Calculated properties

Compound & Space group & Case & Method & Result & observed \\
\hline
ScSnGeSbSe₅ & P3m1 & (0001) in-plane biaxial strain of +2%, no out-of-plane cell relaxation & DFT (LDA) & calculated smallest direct gap 0.665 eV & - \\
WC-type WN & - & -0.8% [1-100] uniaxial strain & DFT-PBEsol & density of states within about 0.2 eV of the Fermi level 0.518 states/eV per atom; mean Fermi velocity 7.022 10⁵ m/s & - \\
orthorhombic NaBF₄ & - & +2.4% shear, axes [010] and [001] & DFT-PBEsol & static permittivity 5 & - \\
NiS & Fm-3m & (001) plane strained biaxially by -1% & revPBE & calculated band gap 0.0 eV & unstrained NiS (hexagonal NiAs-type, low-temperature phase, P63/mmc): band gap = 0.15 eV (single crystal, optical reflectivity) \\
MoO₃ & - & nanosheet, isotropic in-plane strain of -0.8% & DFT-PBE & electron affinity 6.7 eV & - \\
GeSnS₂Se₂ & - & nanosheet, uniaxial ε = +2.4% along the shortest lattice translation & DFT-r2SCAN & calculated band gap 0.8 eV & - \\
Mo₅Ge₃ & I4/mcm & (001) plane strained biaxially by +1.6% & DFT-PBE & strain normal to the (001) plane -1.183 % & - \\
NaAuC2N2 & R-3 & at 2.5 GPa & r2SCAN+rVV10 & volume 15 Å³/atom & - \\
NbWCN & P3m1 & - & DFT-PBE & volume 11 Å³/atom & - \\
Ba₃V₂O₇ & I4/mmm & - & DFT-PBE & elastic constant C44 51.25 GPa; largest spin moment on one atom 0.742 μB; Poisson's ratio (Hill average) 0.272; longitudinal speed of sound in a polycrystal 5.561 km/s; transverse speed of sound in a polycrystal 3.110 km/s; elastic Debye temperature 427.5 K & - \\
SrPbZrTiO₆ & F-43m & (001) plane strained biaxially by +3.6% & DFT-PBE & calculated smallest direct gap 2.283 eV & - \\
CoSb6Te2 & P-62m & - & DFT (LDA) & density 7.625 g/cm³; mean distance to the nearest neighbour 2.867 Å; lattice constant a 8.218 Å; lattice constant c 3.890 Å; mean distance from the Sb site to its first shell of neighbours 2.739 Å & - \\